DFT results

Calculations on cubic InN (under uniaxial strain of -1.5% in the [110] direction) with PBE yield a volume of 16 Å³ per atom. Measurements on unstrained InN (P63mc) find a volume of 15.39 Å³/atom (diffraction).

With PET-OMAD-S (machine-learned potential), we obtain for ordered Hf0.25Ti0.75Si0.5Ge0.5 (space group No. 25) a lowest optical phonon at the zone centre (negative if imaginary) of 56.05 cm⁻¹.

Calculations on BaPbHf2O6 (space group P4/mmm) (-1% biaxial strain in the (001) plane) with LDA yield a lattice constant a of 4.043 Å, a lattice constant c of 8.206 Å, a density of 9.871 g/cm³, a mean distance to the nearest neighbour of 2.195 Å, a shortest distance from Hf to its first shell of neighbours of 2.022 Å and a longest distance from Hf to its first shell of neighbours of 2.071 Å.

Calculations on NaLuS2 (space group No. 166) with r2SCAN yield a mean electron effective mass of 0.50 electron masses.

Calculations on ordered AgTa0.5Nb0.5O3 (space group No. 146) (under biaxial strain of +2% in the (0001) plane) with MACE-MPA-0 (machine-learned potential) yield a volume of 13 Å³ per atom.

With PBEsol, we obtain for Fe2PtPd (space group No. 139) a net magnetic moment of 1.6 μB per atom.

With PBEsol, we obtain for SiO2 (space group Fd-3m) (+2.4% uniaxial strain along [111]) an energy relative to the unstrained cell of 6.174 meV/atom and a uniaxial stress, positive in tension of 4.913 GPa.

With MACE-MPA-0 (machine-learned potential), we obtain for WMo2ReSe8 (space group No. 25) (remark: doubtful: it includes the strain energy of another functional's geometry) a formation energy of -0.5 eV per atom.

Calculations on ordered Si0.5Ge0.5 (space group No. 156) with optB88-vdW yield a volume of 22 Å³ per atom.

With PBE0@PBE, we obtain for ordered Mg0.5Cd0.5Te (space group No. 115) (uniaxial strain ∥ [001]: +2.4%, transverse dimensions constant) a theoretical smallest direct gap of 2.831 eV.

With SevenNet-0 (machine-learned potential), we obtain for Cu4In7Sb (space group No. 160) (remark: without LO-TO splitting) a highest zone-center phonon frequency of 137 cm⁻¹.

With PBE, we obtain for Zn2GeSiN4 (space group P21) (-3% uniaxial strain along [100]) a volume of 11 Å³ per atom.

With PBE+D3(BJ), we obtain for ordered GaTe0.25Se0.75 (space group No. 10) (under biaxial strain of +1.5% in the (001) plane) (remark: doubtful: the gap is so narrow that the bands may be inverted) a hole mass (harmonic mean over directions) of 0.119 m_e.

With PBE+U, we obtain for Rb2Mn2O3 (space group No. 199) a volume of 24 Å³ per atom.

Calculations on GaB5N4P2 (space group No. 38) (under an applied pressure of 1.5 GPa) with PBE+D3(BJ) yield a lattice constant a of 6.458 Å, a lattice constant b of 2.818 Å, a lattice constant c of 15.13 Å, a density of 2.916 g/cm³, a mean distance to the nearest neighbour of 1.558 Å and a shortest distance from N to its first shell of neighbours of 1.382 Å.

Calculations on EuH2 (space group Fm-3m) with r2SCAN yield a net magnetic moment of 2.3 μB per atom.